Computed values

Q: What does SevenNet-l3i5 (machine-learned potential) give for a C atom occupying a N lattice site (C_N) in cubic InN (on 1 of 16 sublattice sites)?
A: The ΔE_sub is 2.21 eV.

Q: What does PET-OMat-S (machine-learned potential) give for ordered Ga0.6Al0.4As0.6Sb0.4 in R3m?
A: The polycrystalline shear modulus in the Voigt-Reuss-Hill approximation is 32.41 GPa, the aggregate Young's modulus Y (VRH) is 81.04 GPa, the C11 is 100.9 GPa, the C12 is 31.98 GPa, the C13 is 27.28 GPa and the C33 is 111.8 GPa.

Q: What does GGA-PBEsol give for the zinc-blende TaC (110) surface (8.5-Å-thick slab)?
A: The vacuum work function is 4.21 eV.
When TaC (Fm-3m) is measured, the work function is 4.38 eV.

Task: estimate the GGA-PBEsol result for the InAl2P2As (11-20) surface in P3m1 (10.0-Å-thick slab).
Answer: mean NN distance 2.389 angstrom, film thickness (nucleus to nucleus) 8.732 angstrom and shortest interatomic distance 2.312 angstrom

Task: estimate the SevenNet-l3i5 (machine-learned potential) result for CdI2-type PtSe2 (remark: doubtful: it includes the strain energy of another functional's geometry).
Answer: heat of formation -0.36 eV/atom

Q: What does r²SCAN give for the MoSiC2 (11-20) surface in P6_3mc (4.7-Å-thick slab)?
A: The specific surface energy is 1.87 J/m^2.

Task: estimate the PET-OMat-S (machine-learned potential) result for RbLaSi4 in C222_1.
Answer: K_0 55 GPa

Task: estimate the GGA-PBEsol result for the (11-20) surface of HgZnS2 in R3m (4.0 Å film).
Answer: specific surface energy 0.26 J/m^2

Task: estimate the GGA-PBE result for Se substituting for S in vysotskite (PdS) in P42/m (1 in 16).
Answer: ΔE_sub 0.16 eV

Q: What does GGA-PBEsol give for a neutral O vacancy (site 1 of 4) in Sr2Zr7O16 in R-3 (25-atom cell, from the pure elements)?
A: The defect formation enthalpy ΔH_f is 6.73 eV.

Q: What does PBE+D3(BJ) give for a nanosheet of ordered Hf0.5Zr0.5SeTe in Pm (thickness of 2 layers)?
A: The energy of cleavage is 0.49 J/m^2.

Q: What does r²SCAN give for Y5Ir3 in P4/ncc?
A: The average DOS within approximately ±0.4 eV of the Fermi level is 0.629 states/eV per atom.

Task: estimate the GGA-PBEsol result for rutile WO2 in P42/mnm (remark: doubtful: it includes the strain energy of another functional's geometry).
Answer: heat of formation -1.96 eV/atom
When WO2 (P21/c) is measured, the formation enthalpy is -570 kJ/mol (298 K).

Q: What does GGA-PBEsol give for a nanosheet of WS2?
A: The IP is 5.73 eV.

Task: estimate the PBE+D3(BJ) result for the zinc-blende ZnS (110) surface (5.7-Å-thick slab).
Answer: specific surface energy 0.71 J/m^2

Task: estimate the GGA-PBEsol result for the PbSnSSe (11-20) surface in R3m (8.4-Å-thick slab).
Answer: IP 4.55 eV